(01-12) Nb2FeBa3O9 surface (P-3m1) by r2SCAN meta-GGA -> E_surf 0.9 J m-2
magnesium indium sulfide (MgIn2S4) (C2/m) by r²SCAN+rVV10 -> calculated bandgap 1.5 eV
CrZr5Sb2 (I4/mcm) by DFT (PBEsol) -> volume 21 Å³/atom
zinc-blende gallium antimonide (F-43m) by HSE06+D3 -> heat of formation -0.2 eV atom⁻¹; vs lab value: formation enthalpy = -41.9 kJ/mol
Hf5CuSb3 (P63/mcm) by r²SCAN+rVV10 -> volume 20 Å³/atom
CuLaBaS3 (Pnma) by r2SCAN meta-GGA -> volumetric mass density 5.08 g/cm^3, energy above the lowest-energy combination of other phases -49 meV atom⁻¹, cohesive energy 5.11 eV atom⁻¹
SnHgCu2Te2Se2 (C2), neutral selenium vacancy (VSe) by r²SCAN+rVV10 -> vacancy-induced change in total magnetic moment 0.00 Bohr magnetons
HfNb3C4 (Pm-3m), interstitial P by r2SCAN meta-GGA -> difference in total cell magnetic moment (with minus without one interstitial P atom) 0.00 Bohr magnetons
(111) LaOS surface (Cmce) by r2SCAN meta-GGA -> E_surf 0.8 J m-2
rubidium cyanate (RbOCN) (Ima2) by r2SCAN meta-GGA -> volume 18 Å³/atom
yttrium indium oxide (YInO3) (R-3) by HSE06 hybrid DFT -> calculated bandgap 4.6 eV; vs lab value: YInO3 (P63cm): band gap = 3.8 eV (powder, diffuse reflectance edge)
orthorhombic barium cerate (Pnma), ion: Cu, by: interstitial, directions: 1 by HSE06 (on a learned potential's structures, which DFT didn't relax again where its forces were small, with any size correction from that potential's own relaxations, and in HSE06's lattice) -> HSE06-calculated migration energy Em of Cu_i along the easiest route 0.936 eV
Tl6Hg (R-3) by r²SCAN+rVV10 -> volumetric mass density 11.93 g/cm^3, energy above the lowest-energy combination of other phases 12 meV atom⁻¹, cohesive energy 2.12 eV atom⁻¹, total density of states (TDOS) at EF 0.46 per eV per atom
α-B2O3 (P3121) by r²SCAN+rVV10 -> volume 9 Å³/atom; vs lab value: volume = 9.05 Å³/atom (diffraction)
HgMgTe2 (R3m) by HSE06 hybrid DFT -> calculated smallest valence-to-conduction band separation at the same k-point 1.03 eV, calculated energy gap including spin-orbit interaction 0.74 eV
Y7IrV8O32 (I-4) by r²SCANh (remark: the magnetic order is undecided) -> largest local moment 2.48 Bohr magnetons, magnetization 0.08 T
Al15ScSi8Se8 (C2) by r²SCANh -> calculated energy gap including spin-orbit interaction 1.85 eV, volumetric mass density 2.87 g/cm^3, energy above the lowest-energy combination of other phases 127 meV atom⁻¹
(11-20) Ni5Gd surface (P6/mmm) by r2SCAN meta-GGA -> E_surf 2.1 J m-2
Sn7Fe8La8Ca8GeO48 (P1) by r²SCAN+U -> heat of formation -2.7 eV atom⁻¹
Nb8Sr16PO24N7 (P2/m) by r2SCAN meta-GGA -> volume 15 Å³/atom
AlY3O (Pm-3m) by r²SCAN+rVV10 -> calculated bandgap 0.0 eV
kagome-staircase nickel orthovanadate by HSE06 hybrid DFT -> calculated smallest valence-to-conduction band separation at the same k-point 4.15 eV, volumetric mass density 4.85 g/cm^3, energy above the lowest-energy combination of other phases -18 meV atom⁻¹; vs lab value: band gap = 2.29 eV (Kagome staircase, single crystal, 300 K, optical absorption), density = 4.86 g/cm³ (powder, X-ray density, X-ray and neutron diffraction)
AgZnInSe3 (C2221) by HSE06 hybrid DFT -> calculated smallest valence-to-conduction band separation at the same k-point 1.21 eV, calculated energy gap including spin-orbit interaction 1.13 eV
Fe4MnTi (P-3m1), neutral manganese vacancy (VMn) by r2SCAN meta-GGA -> vacancy-induced change in total magnetic moment -2.12 Bohr magnetons